Calculated properties

Compound; Space group; System; Method; Remark; Result; lab value
SrGe2P2; R-3m; -; r2SCAN+rVV10; -; density of electronic states g(E) within roughly 0.2 eV on either side of the Fermi level 0.046 states/eV per atom; -
ordered BiAsSe2Te0.25S0.75; Pm; -; r2SCAN+D3(BJ); doubtful: it includes the strain energy of another functional's geometry; heat of formation -0.22 eV per atom; -
cesium tetrafluoroantimonate(III); C2; lattice parameters set to CsAsF4 values; DFT-PBEsol; -; me* 1.28 m_0; -
UWN4; P4/mmm; +1.5% biaxial strain in (001), no Poisson relaxation; SevenNet-l3i5 (machine-learned potential); -; "E_strained − E_unstrained 11.13 meV per atom; direction-averaged in-plane stress σip (positive for tension) 10.60 GPa"; -
Au7Cu; I4/mmm; -; HISS; doubtful; density of electronic states g(E) within roughly 0.2 eV on either side of the Fermi level 0.224 states/eV per atom; -
Ge3Sb2Se2Te4; R3m; -; DFT-HSE06; -; calculated VBM–CBM gap 0.23 eV; -
TiMnCo4; F-43m; biaxially strained by +3% in the (001) plane; AM05; -; "density of electronic states g(E) within roughly 0.2 eV on either side of the Fermi level 1.179 states/eV per atom; spin polarization P close to the Fermi level -46.79 %; maximum local spin moment 3.256 Bohr magnetons"; -
Hf5Fe4Ga; P4/mmm; -; DFT (LDA); without LO-TO splitting; ω_max(Γ) 238 cm-1; -
barium hexafluorozirconate; Fm-3m; -; DFT-r2SCAN; -; atomic volume 24.5 Å³/atom; BaZrF6 (Cmme): volume = 15.02 Å³/atom (293 K, diffraction)
AlSeCl; Pmmn; pressurized to 2 GPa; HSE06+D3; doubtful: two programs disagree under rev-vdW-DF2; calculated VBM–CBM gap 1.99 eV; -
V4CuTe8; F-43m; -; mBEEF; -; calculated VBM–CBM gap 0.00 eV; -
ordered LaCdSi0.25Ge0.75; C2; -; PET-MAD-S 1.6 (machine-learned potential); -; softest optical mode frequency at q = 0 (negative if unstable) 30.04 cm-1; -
Ge8SiC7; P3m1; pressurized to 0.5 GPa; rev-vdW-DF2; -; density of electronic states g(E) within roughly 0.4 eV on either side of the Fermi level 0.249 states/eV per atom; -
HgPb2SnTe4; P2/m; -; DFT-r2SCAN; -; atomic volume 32.5 Å³/atom; -
Pt3Se2; R32; -; DFT-PBEsol; -; calculated VBM–CBM gap 0.00 eV; -
ordered CdSe0.5S0.25Te0.25; Cm; -; DFT-PBEsol; doubtful: it relaxed to a cell whose proportions differ from the given one's by over 8%; calculated VBM–CBM gap 0.27 eV; -